DFT results

FeRb$_{2}$F$_{5}$ in #62 by r2SCAN+U => atomic volume 16 Å³/atom; vs measured: volume = 16.48 Å³/atom (diffraction)
V$_{2}$AuAgS$_{4}$ in #164 by r2SCAN => atomic volume 17 Å³/atom
Mn$_{3}$TeO$_{8}$ in #12 by r2SCAN+U+rVV10 => atomic volume 11 Å³/atom
C$_{18}$H$_{16}$F$_{4}$N$_{2}$ in #2 by r2SCAN+rVV10 => atomic volume 9 Å³/atom
C6H2O2Cl4·3H2O in P-1 by r2SCAN+rVV10 => atomic volume 11 Å³/atom; vs measured: volume = 11.63 Å³/atom (115 K, diffraction)
GaIn$_{4}$Mg in #47 by r2SCAN => atomic volume 24 Å³/atom
In$_{2}$Zn$_{2}$Sr in #139 by r2SCAN => atomic volume 24 Å³/atom
Ti6MoRu in I4/mmm by r2SCAN => atomic volume 16 Å³/atom
ScInSnCl6 in P312 by r2SCAN+rVV10 => atomic volume 30 Å³/atom
RuNi$_{3}$V$_{4}$Zr$_{4}$ in #38 by r2SCAN => atomic volume 16 Å³/atom
C$_{21}$H$_{14}$N$_{4}$ in #2 by r2SCAN+rVV10 => atomic volume 11 Å³/atom
FeZr$_{4}$N$_{2}$ in #63 by r2SCAN => atomic volume 15 Å³/atom
Ni$_{8}$As$_{2}$P in #71 by r2SCAN => atomic volume 11 Å³/atom
Te$_{17}$Se$_{12}$ in #1 by r2SCAN+rVV10 => atomic volume 35 Å³/atom
La6IrCl11 in C2/m by r2SCAN+rVV10 => atomic volume 28 Å³/atom
GaZn$_{2}$PtLa in #44 by r2SCAN => atomic volume 20 Å³/atom
CaMn6Ge6 in P6/mmm by r2SCAN => atomic volume 15 Å³/atom
Au$_{3}$RhCa$_{4}$ in #166 by r2SCAN => atomic volume 22 Å³/atom
AgCu2F8 in I222 by r2SCAN => atomic volume 13 Å³/atom
Rb3AuCl6 in P21/c by r2SCAN+rVV10 => atomic volume 30 Å³/atom
ThCeN$_{2}$Te in #107 by r2SCAN => atomic volume 21 Å³/atom
MnPb$_{2}$BaCl$_{8}$ in #10 by r2SCAN+U+rVV10 => atomic volume 30 Å³/atom
FeCuF$_{6}$ in #148 by r2SCAN+U => atomic volume 12 Å³/atom
PbSr$_{2}$BaBr$_{8}$ in #47 by r2SCAN+rVV10 => atomic volume 34 Å³/atom